Computed values

At the HSE06@PBE level, AlIn3P4 in #215 shows a theoretical electronic band gap of 2.03 eV. In experiments on AlIn3P4 (alloy, P63mc), the band gap is 2.05 eV (nanostructure, 300 K, cathodoluminescence).

According to WC, TlGa2P3 in #119 (remark: doubtful: the gap is so narrow that the bands may be inverted) has a conduction-band effective mass of 0.02 m₀.

At the rSCAN level, NiCu3Al3 in Cm shows a density of electronic states g(E) within roughly 0.2 eV on either side of the Fermi level of 0.228 states/eV per atom.

At the DFT-PBE level, Tl2AuNiBi2 in #33 shows a lattice parameter along the a axis of 6.760 Å, a lattice parameter b of 14.18 Å and a lattice parameter c of 6.621 Å.

According to DFT-PBEsol, VGe3 in #223 (uniaxial strain ε = +2.4% along [111]) has a total magnetic moment per atom of 0.38 μB/atom.

According to PBE+D3(BJ), rock-salt cesium fluoride (remark: without LO-TO splitting) has a highest phonon wavenumber at q = 0 (without LO–TO splitting) of 112 cm⁻¹. When CsF (Fm-3m) is measured, the highest zone-centre phonon is 127 cm⁻¹ (film, far-infrared transmission).

According to DFT-PBE, CdTiNSb in #156 has a calculated density of 5.257 g/cm³, a mean distance to the closest neighbouring atom of 2.166 Å, a lattice parameter along the a axis of 4.126 Å, a lattice parameter c of 6.343 Å and an average distance from the Cd site to its 8 nearest neighbors of 2.903 Å.

At the DFT (LDA) level, La2RuInO6 in Fm-3m shows a density of electronic states g(E) within roughly 0.2 eV on either side of the Fermi level of 0.462 states/eV per atom and a maximum local spin moment of 0.449 μ_B.

According to PET-OMat-S (machine-learned potential), CoAg2Cu in R3m has a K_0 of 116 GPa.

At the SevenNet-l3i5 (machine-learned potential) level, SnGe3 in #156 shows a lowest zone-centre optic mode frequency (negative when imaginary) of 37.13 cm⁻¹.

At the DFT-PBEsol level, body-centered cubic tantalum shows a cell volume per atom of 17.7 Å³ per atom. When it is measured, the volume is 18.01 Å³/atom (diffraction).

At the PET-OMat-S (machine-learned potential) level, ScAl2B2N5 in #160 (remark: without LO-TO splitting) shows a highest phonon wavenumber at q = 0 (without LO–TO splitting) of 1121 cm⁻¹.

According to DFT-PBEsol, Sn4CdS5 in #119 has a lowest zone-centre optic mode frequency (negative when imaginary) of -83.36 cm⁻¹.

According to DFT-PBEsol, LiTiV2O6 in #8 has a shortest Ti–neighbor distance in the first coordination shell of 1.878 Å and a distance from Ti to its farthest first-shell neighbor of 2.046 Å.

At the DFT-HSE06 level, ScGe2SbSe5 in #156 shows a theoretical smallest valence-to-conduction band gap at the same k-point of 0.991 eV.

According to GFN1-xTB (tight binding), Ge5Si in #156 (+2.25% (11-20) biaxial strain) has a lowest zone-centre optic mode frequency (negative when imaginary) of 50.63 cm⁻¹.

According to PET-OMat-S (machine-learned potential), HfTiSi4 in #38 (sheared by +2.4% between the [010] and [100] axes) has a strain energy of 3.005 meV per atom and a τ_shear of 2.583 GPa.

At the DFT-r2SCAN level, SrFe2P4O14 in #2 (ferromagnetic (001) sheets with alternating magnetization) shows a total magnetic moment per atom of 0.00 μB/atom.

According to PET-OMat-S (machine-learned potential), perovskite YVO3 in #62 (relaxed from Pnma) has a cell volume per atom of 11.7 Å³ per atom. Experiment gives YVO3 (Pnma) a volume of 11.14 Å³/atom (diffraction).

At the DFT-PBE level, a 2D slab of WVSe4 (with the lattice vectors of WMoSe4) shows a mean distance to the closest neighbouring atom of 2.516 Å, a thickness d from the bottommost to the topmost atom of 3.292 Å and an average distance from the V site to its 6 nearest neighbors of 2.511 Å.

At the DFT-PBE level, TaNbO5 in #6 (uniaxial strain ε = -2% along [001]) shows a hole eff. mass (directional harmonic avg.) of 1.850 m₀.

According to PBE+D3(BJ), PtTe in #194 has a density of electronic states g(E) within roughly 0.2 eV on either side of the Fermi level of 0.558 states/eV per atom, an avg. Fermi velocity v_F of 6.390 10⁵ m/s and a total-energy difference E − E_R-3m of 109.2 meV per atom.

At the DFT-PBEsol level, PbGe2C3 in P3m1 shows a cell volume per atom of 13.9 Å³ per atom.

At the CHGNet 0.3.0 (machine-learned potential) level, CaPbTi2O6 in #25 (remark: doubtful: it relaxed to a cell whose proportions differ from the given one's by over 8%) shows a cell volume per atom of 13.7 Å³ per atom.